Computed values

Within mBJ, perovskite potassium trifluoronickelate (-1.2% uniaxial strain along [110]) is found to have a maximum local spin moment of 1.851 μ_B. Experiment gives unstrained KNiF3 (perovskite, Pm-3m) an ordered moment of 2.2 μB (for Ni).
Within PBE, InMn2NaTe4 (I-42m, tetragonal) is found to have a maximum local spin moment of 4.016 μ_B.
Cr2Te3 (R-3) (+1.2% uniaxial strain along [0001]) was studied in LDA, where its maximum local spin moment equals 2.507 μ_B, its E_strained − E_unstrained equals 0.463 meV/atom and its uniaxial stress σ (positive in tension) equals 0.607 GPa. Experimentally, Cr2Te3 (P-31c) has an ordered moment of 2.78 μB (for Cr, the largest of three Cr sites, by neutron scattering, on a single crystal).
Fe2Rb4O5 (C2/c, monoclinic) was studied in r2SCAN, where its maximum local spin moment equals 3.840 μ_B.
Na2FeC2O6 (R-3) was studied in PBE+U, where its maximum local spin moment equals 3.760 μ_B.
Within r²SCAN+rVV10, WVN2Se2 (P4/mmm, tetragonal) (-3% biaxial strain in the (001) plane) is found to have a maximum local spin moment of 1.400 μ_B.
Within PBEsol, iron(III) phosphate-II is found to have a maximum local spin moment of 3.727 μ_B. Experiment gives FePO4 (Pnma) an ordered moment of 4.15 μB (for Fe, at 2 K, by neutron diffraction, on a powder).
MnC2O6 (P21/c) (+2.4% biaxial strain in the (001) plane) was studied in PBE+D3(BJ), where its maximum local spin moment equals 2.897 μ_B, its E_strained − E_unstrained equals 0.163 meV/atom and its half-trace of the in-plane stress tensor (compression negative) equals 0.312 GPa.
Within r2SCAN, MnCdO2 (R-3m, rhombohedral) (-1.2% biaxial strain in the (0001) plane) is found to have a maximum local spin moment of 4.501 μ_B.
Within PBEsol+U, Ca2TiMnO6 (Fm-3m) (on the lattice of Sr2TiMnO6) is found to have a maximum local spin moment of 2.920 μ_B.
VNa2O3F (Pnma, orthorhombic) was studied in r2SCAN, where its maximum local spin moment equals 0.000 μ_B.
MnNaH3 (Pm-3m, cubic) (+1.5% biaxial strain in the (111) plane) was studied in PBEsol (remark: not the ground state), where its maximum local spin moment equals 3.792 μ_B, its E_strained − E_unstrained equals 1.327 meV/atom and its half-trace of the in-plane stress tensor (compression negative) equals 1.559 GPa.